compound & space group & system & theory & remark & result & experiment \\
\hline
α-germanium telluride & - & (11$\bar{2}$0)-oriented surface, 10.4 Å film & DFT-PBE & - & electron affinity 4.07 eV & GeTe (R3m): electron affinity 4.2 eV (2e+20 carriers per cm³, from Al-Al2O3-GeTe junction, tunnelling) \\
InSn & C2/m & (010) surface, 5.1 Å film & WC & doubtful & density of states within about 0.2 eV of the Fermi level 0.437 states/eV per atom & - \\
magnesium germanium nitride & R$\bar{3}$m & Sb at the Mg position, 1 in 7 & DFT-r2SCAN & - & lattice constant a 3.026 Å; lattice constant c 15.12 Å; mean distance from the doped site to its 6 nearest neighbours 2.294 Å; change in volume per atom 6.293 % & - \\
HfSi$_5$C$_4$Ge$_2$ & Pmm2 & - & DFT-PBE & - & lattice constant a 3.381 Å; lattice constant b 3.393 Å; lattice constant c 15.11 Å & - \\
ScBiSTe$_2$ & R3m & atomically thin sheet, 1 layer & DFT-PBEsol & doubtful & electron affinity 4.89 eV & - \\
zirconium diphosphide & Pnma & - & RPBE & - & computed band gap 0.00 eV & - \\
cassiterite (tin dioxide) & - & neutral Sn-site vacancy, 24-atom cell, Sn-rich & DFT-PBEsol & doubtful: the run may have ended in a false, metastable or unconverged electronic or spin state & formation energy 12.74 eV & - \\
Pt2GeSi & Pmc21 & (010) surface, 12.2 Å film & DFT-PBE & - & work function 4.62 eV & - \\
Ge$_2$PbC$_3$ & P3m1 & neutral O interstitial, 24-atom cell & TPSS & - & density of states within about 0.4 eV of the Fermi level 0.114 states/eV per atom & - \\
ordered MoS$_{1.5}$Se$_{0.5}$ & Pmn2$_1$ & neutral S-site vacancy (site 2 of 3), 24-atom cell, from the pure elements & PBE+D3(BJ) & - & formation energy 3.43 eV & - \\
AuKS & Cmcm & N at the S position, 1 in 8 & r2SCAN+rVV10 & - & net spin moment of the cell 1 μB; largest spin moment on one atom 0.564 μB & - \\
boron nitride & P$\bar{6}$m2 & - & HSE06@PBE & - & computed widest gap near the Fermi level 5.662 eV; computed gap between filled and empty levels 5.662 eV & optical gap 6.04 eV (deep-UV cryogenic micro-photoluminescence of the exciton) \\
NaCl-type scandium monocarbide & - & (0 0 1)-oriented surface, 4.6 Å film & DFT-r2SCAN & - & mean distance to the nearest neighbour 2.305 Å; distance between the film's outermost nuclei 2.325 Å; shortest distance between two atoms 2.305 Å & - \\
PbAl$_5$Ba$_5$ & P$\bar{6}$m2 & La at the Ba position (5-fold site), 1 in 15 & vdW-DF-cx & doubtful: it includes the strain energy of another functional's geometry & substitution energy 0.00 eV & - \\
Sn$_3$S$_2$Se$_4$ & R3 & - & PET-OMat-S+D3(BJ) (machine-learned potential) & - & volume 24.7 Å³/atom & - \\
MgNi2O4 & I41/a & Ag substituting for Mg, 1 in 4 & DFT-PBE & - & net spin moment of the cell 7 μB; largest spin moment on one atom 0.690 μB & - \\
BiSbSeTe$_2$ & R3m & atomically thin sheet, 2 layers & r2SCAN+D3(BJ) & doubtful & ionization potential 5.06 eV & - \\
Pt2Ni3 & C2/m & - & DFT-PBEsol & - & mean distance from Ni to its 12 nearest neighbours 2.594 Å & - \\
zinc oxide & - & (110)-cut slab, about 10 Å thick & DFT-PBE & - & ionization potential 5.99 eV & - \\
PbSnBa$_2$O$_6$ & - & (100)-cut slab, about 9 Å thick, with S for the outermost O & DFT-PBEsol & - & mean distance to the nearest neighbour 2.235 Å; height between the outermost atoms 9.696 Å; distance from a replaced site to the nearest atom of the rest of the film 2.347 Å & - \\
ordered W$_{0.5}$Mo$_{0.5}$Ni$_2$ & C2/m & (1 0 0)-oriented surface, 15.2 Å film & PET-OMat-S (machine-learned potential) & - & surface energy 2.50 J/m2 & - \\
Nb$_2$YLaO$_8$ & C2 & Hf at the Nb position (site 2 of 2), 1 in 4 & DFT (LDA) & doubtful: it includes the strain energy of another functional's geometry & substitution energy 1.02 eV & - \\
ordered Sc$_{0.6}$Ga$_{0.4}$N & C2/m & - & PET-OMat-S (machine-learned potential) & - & volume 10.9 Å³/atom & - \\
NbP & P-6m2 & neutral Nb interstitial, 36-atom cell, P-rich & SevenNet-l3i5 (machine-learned potential) & - & formation energy 7.42 eV & - \\
Co$_3$Sr$_2$BaO$_6$ & C2 & - & rigid-ion Morse (force field) & - & volume 16.1 Å³/atom & - \\
LiNaAsPN$_4$ & I$\bar{4}$ & S at the N position, 1 in 16 & DFT-PBEsol & - & lattice constant c 7.206 Å; mean distance from the doped site to its 2 nearest neighbours 2.158 Å; change in volume per atom 4.587 % & - \\
Rh$_2$ThSi$_2$ & I4/mmm & - & DFT-r2SCAN & - & volume 17.0 Å³/atom & - \\
Ba$_2$K$_5$Sb$_3$ & I4/mmm & (1 0 0)-oriented surface, 11.6 Å film & r2SCAN+D3(BJ)-ATM & - & electron affinity 1.96 eV & - \\
ordered Cd$_{0.5}$Zn$_{0.5}$S$_{0.5}$Se$_{0.5}$ & Pmc2$_1$ & (0 1 0)-oriented surface, 21.1 Å film & DFT-r2SCAN & - & mean distance to the nearest neighbour 2.422 Å; distance between the film's outermost nuclei 19.15 Å; shortest distance between two atoms 2.341 Å & - \\
ScHf$_2$N$_3$ & Immm & - & PET-OMAD-S (machine-learned potential) & - & shear modulus (Hill average) 169.1 GPa; Young's modulus (Hill average) 409.0 GPa; highest zone-centre vibration of the computed cell 557.0 cm⁻¹; energy of mixing from HfN and ScN in the Fm-3m structure -70.04 meV/atom; Poisson's ratio (Hill average) 0.210; longitudinal speed of sound in a polycrystal 6.492 km/s & - \\
ZrHf$_2$C$_3$ & P$\bar{3}$m1 & - & DFT-r2SCAN & - & density of states within about 0.4 eV of the Fermi level 0.125 states/eV per atom & - \\
InGaO$_3$ & R$\bar{3}$ & (10$\bar{1}$1)-oriented surface, 8.6 Å film & r2SCAN+D3(BJ) & - & surface energy 2.02 J/m2 & - \\